Calculated properties

Compound  Symmetry  System  Theory  Remark  Result  measured
MnFePBr  Pmm2  sheet, 4 layers  rVV10  doubtful  WF 5.29 eV  -
BaSrNiAsO6  F-43m, no. 216  Vac_Ba^{×} center, 40-atom simulation cell  GGA-PBEsol  doubtful  electronic DOS in a window of about ±0.4 eV centered on the Fermi energy 0.579 states/eV per atom  -
ScTaN2O  Cmmm  -  GGA-PBE  -  formation energy -1.90 eV per atom  -
TiS(11-20) slab  P-6m2, no. 187  t_film = 4.9 Å  BLYP  doubtful: it includes the strain energy of another functional's geometry  surface energy γ 1.00 J m⁻²  -
Sb2O2BrI  P4mm  sheet, 2 layers  PBE+D3(BJ)  -  cleaving energy 0.32 J m⁻²  -
Ga3AlIn2N6  P31m  -  GGA-PBEsol  -  empirically predicted hardness HV 12.89 GPa; polycrystalline longitudinal sound velocity 6.810 km s⁻¹; polycrystalline shear wave velocity 3.741 km s⁻¹; θD from elastic constants 535.4 K  -
ZnSiN2(11-20) slab  R3m, no. 160  t_film = 4.6 Å  HSE06@PBE  -  calculated E_gap 2.36 eV  -
Ga2Al3Sb5  Imm2  neutral Al-on-Sb antisite (next to 4 Al), 30-atom cell, from the pure elements  r²SCAN  doubtful  E_f 2.66 eV  -
ordered Ge1.5Si1.5N4  Imm2, no. 44  Ga_Ge center (6-fold site), 1-in-6 replacement  GGA-PBE  doubtful  net magnetic moment of the simulation cell (spin only) 0.124 μB; largest on-site spin moment 0.018 μB  -
Pd2Pt4Ge3(010) slab  Amm2, no. 38  t_film = 17.4 Å  DFT-LDA  -  electronic DOS in a window of about ±0.2 eV centered on the Fermi energy 0.273 states/eV per atom  -
ordered Cd0.25Zn0.75O(010) slab  Cm, no. 8  t_film = 5.0 Å  GGA-PBE  -  calculated minimum direct energy gap 1.339 eV  Cd0.25Zn0.75O (alloy, P63mc): band gap 2.46 eV (film, near-band-edge luminescence)
Na3AuO  Pm-3m  -  r²SCAN  -  calculated E_gap 1.35 eV  -
GeHfO4(010) slab  P21/m, no. 11  t_film = 3.9 Å  GGA-PBE  -  electron affinity (EA) 2.70 eV  -
Sc2AlGaO6  R3  -  GGA-PBE  doubtful  hole effective mass (harmonic mean over directions) 1.317 m₀  -
TaMoSe4  P-6m2, no. 187  Vac_Mo^{×} center, 24-atom simulation cell  DFT-LDA  -  electronic DOS in a window of about ±0.4 eV centered on the Fermi energy 0.723 states/eV per atom  -
NiAs-type NiBi  -  As_Bi center, 1-in-16 replacement  GGA-PBE  doubtful: it includes the strain energy of another functional's geometry  substitutional energy -0.18 eV  -
In2CO(11-20) slab  R3m, no. 160  t_film = 5.5 Å  GGA-PBE  -  surface energy γ 0.94 J m⁻²  -
Ti4Al2CN  P-3m1, no. 164  -  DFT-LDA  doubtful: it includes the strain energy of another functional's geometry  formation energy -1.12 eV per atom  -
Ga6PAs5  P3m1, no. 156  Vac_As^{×} center (site 3 of 5), vs. pure elements, 36 atoms/cell  r2SCAN+D3(BJ)  doubtful: it includes the strain energy of another functional's geometry  E_f 3.75 eV  -
KAuS(100) slab  Cmcm, no. 63  t_film = 12.5 Å  WC  -  calculated minimum direct energy gap 2.007 eV  -
zincblende Si0.5Ge0.5(110) slab  -  H-passivated thin film, t = 5.9 Å  HSE06@PBE  -  IP 5.10 eV  -
willemite-II Si3N4  I-43d  B substituting for Si, 1 in 12  r²SCAN  -  net magnetic moment of the simulation cell (spin only) 0.999 μB; largest on-site spin moment 0.083 μB  -
KSnP  P63mc  neutral K vacancy, 24-atom cell  r²SCAN  -  mean outward relaxation of the nearest neighbours around the defect 0.027 Å; maximum atomic displacement in the host lattice 0.058 Å  -
TaW3Mo2  Amm2, no. 38  -  GGA-PBEsol  -  formation energy -0.07 eV per atom  -
TiVCN  P4/mmm, no. 123  Va_N^{×} center, 32-atom simulation cell  GGA-PBEsol  -  electronic DOS in a window of about ±0.4 eV centered on the Fermi energy 0.529 states/eV per atom  -
Ga2NAs  P3m1, no. 156  -  HSE  -  calculated E_gap 0.00 eV  -
InGaAl2O6  R3  neutral Al vacancy (site 1 of 2), 40-atom cell  GGA-PBEsol  -  net magnetic moment of the simulation cell (spin only) 3 μB; largest on-site spin moment 0.344 μB  -
C  -  N substituting for C in a sheet, 1 in 32  GGA-PBEsol  -  WF 3.66 eV  -
NbRu2Al  P4/mmm, no. 123  -  MACE-MPA-0 (machine-learned potential)  -  incompressibility 262 GPa  -
SnSSe  Cm, no. 8  -  PBE+D3  -  calculated E_gap 0.67 eV  SnSSe (alloy, P-3m1): band gap 1.59 eV (nanostructure, diffuse reflectance)
Mg4ZnO5  R-3m  neutral Li interstitial, 40-atom cell, from the pure elements  DFT-LDA  doubtful: it includes the strain energy of another functional's geometry  E_f 3.17 eV  -
HfZrVTiO8  Pm  -  MACE-MPA-0 (machine-learned potential)  -  V/N 19.2 Å^3/atom  -